Calculated properties

Calculations on magnesium metasilicate [Ibam] with r2SCAN+D3(BJ) yield a hole eff. mass (directional harmonic avg.) of 2.147 m_0.
With HSE06, we obtain for Cs2AuAs [Cmcm] a m$_e$* of 0.42 m_0.
Calculations on rock salt aluminum nitride (-2% biaxial strain parallel to (110)) with SG4 yield a strain energy E$_s$ of 14.94 meV atom⁻¹ and a mean biaxial stress (tension positive) of -14.83 GPa.
With optB86b-vdW, we obtain for krypton [P6$_3$/mmc] (under 3 GPa) a volume per atom of 34 Å³ per atom.
With r2SCAN, we obtain for orthorhombic NiGe [Pnma] a volume per atom of 13 Å³ per atom. Measurements on it find a volume of 13.40 Å³/atom (diffraction).
With HSE06, we obtain for MgCu2Zn4 [I4/mmm] a DOS within ~0.2 eV of E$_F$ of 0.276 states/eV per atom.
Calculations on SnZnNa2STe3 [Cm] with r2SCAN yield a volume per atom of 33 Å³ per atom.
Calculations on BeCu$_2$SnSe$_2$S$_2$ [C2] with HSE06 yield an average distance from Se to its 4 nearest neighbors of 2.416 Å and an average distance from S to its 4 nearest neighbors of 2.308 Å.
Calculations on ZrSn$_3$S$_6$Se$_2$ [R$\bar{3}$m] with r2SCAN (remark: doubtful) yield a lattice thermal conductivity (κ$_{xx}$ + κ$_{yy}$ + κ$_{zz}$)/3 at 300 K of 2.025 W/m-K, a 300 K lattice thermal conductivity (LTC) transverse to the c axis of 1.876 W/m-K, a c-axis κ$_{lat}$ at 300 K of 2.323 W/m-K and a mean phonon thermal conductivity κ$_{ph}$ at 300 K, excluding phonon-isotope scattering of 2.039 W/m-K.
Calculations on Hf$_2$SnSiO$_8$ [Cmm2] with PET-OMat-S (machine-learned potential) yield a volume per atom of 11 Å³ per atom.
Calculations on NaAlPH [P6$_3$mc] with AM05 yield a ΔE$_f$ of -0.4 eV atom⁻¹.
Calculations on CuNiCrS$_4$ [I222] with PBEsol+DMFT yield a largest screened d-shell local moment in the paramagnetic phase of 0.284 Bohr magnetons, a max. instantaneous d moment of 1.865 Bohr magnetons and a quasiparticle mass enhancement factor m*/m$_b$ of 1.383.
With r2SCAN, we obtain for sodium disulfide [P$\bar{6}$m2] a lattice thermal conductivity (κ$_{xx}$ + κ$_{yy}$ + κ$_{zz}$)/3 at 300 K of 1.755 W/m-K, a 300 K lattice thermal conductivity (LTC) transverse to the c axis of 1.816 W/m-K, a c-axis κ$_{lat}$ at 300 K of 1.635 W/m-K and a mean phonon thermal conductivity κ$_{ph}$ at 300 K, excluding phonon-isotope scattering of 1.756 W/m-K.
Calculations on Sr2H4SeS3 [Cm] with PET-MAD-S 1.6+D3(BJ) (machine-learned potential) yield a K$_0$ of 18 GPa.
With HSE06, we obtain for BaMg2Si2 [I4/mmm] a DOS within ~0.2 eV of E$_F$ of 0.126 states/eV per atom.
With r2SCAN, we obtain for Sn$_3$Si$_4$C$_3$ [R3m] (+3% biaxial strain parallel to (0001)) (remark: doubtful: the k-mesh, or the interpolation on it, may be too coarse) a lowest zone-centre optic mode frequency (negative when imaginary) of 43.77 cm^-1.
With r2SCAN+D3(BJ), we obtain for LiC$_2$Se$_2$ [C2/m] a theoretical lowest direct bandgap of 1.130 eV.
With HISS, we obtain for Ti2Au4Ni2B [I4/mmm] a volume per atom of 15 Å³ per atom.
With HSE06, we obtain for FeCu$_2$Ga$_4$ [I4/mmm] (-1% biaxial strain parallel to (100)) a theoretical energy band gap of 0.0 eV.
With PBEsol, we obtain for SnGe$_9$ [Imm2] a DOS within ~0.4 eV of E$_F$ of 0.057 states/eV per atom, an isotropic shear modulus μ (Hill approximation) of 42.82 GPa, a Hill-averaged Young's modulus of 104.9 GPa, a Poisson's ratio (Voigt–Reuss–Hill average) of 0.225, a theoretical Vickers hardness (H$_v$, empirical model) of 6.466 GPa and an isotropic aggregate V$_P$ of 4.744 km s⁻¹.
Calculations on Ni3InSn2 [P6/mmm] (+3% biaxial strain in the (0001) plane) with PBEsol (remark: without LO-TO splitting) yield an ω$_{max}$(Γ) of 249 cm^-1.
Calculations on PtAuAl2 [Fm-3m] with r2SCAN yield a density ρ of 12.24 g/cm3, an average nearest-neighbor distance ⟨d$_{NN}$⟩ of 2.698 Å, a unit-cell edge length a of 6.231 Å and an average of the 8 shortest interatomic distances from the Au site of 2.698 Å.
Calculations on MgCdHg$_2$Se$_4$ [I$\bar{4}$2m] (-0.8% strain applied along the [100] axis) with PET-OMAD-S+D3(BJ) (machine-learned potential) (remark: without LO-TO splitting) yield an ω$_{max}$(Γ) of 290 cm^-1.
With SCAN+rVV10, we obtain for Zr$_2$RuHg [P4/mmm] (fixed Zr$_2$RuZn cell) a DOS within ~0.2 eV of E$_F$ of 0.643 states/eV per atom and an avg. Fermi velocity v$_F$ of 3.825 10⁵ m/s.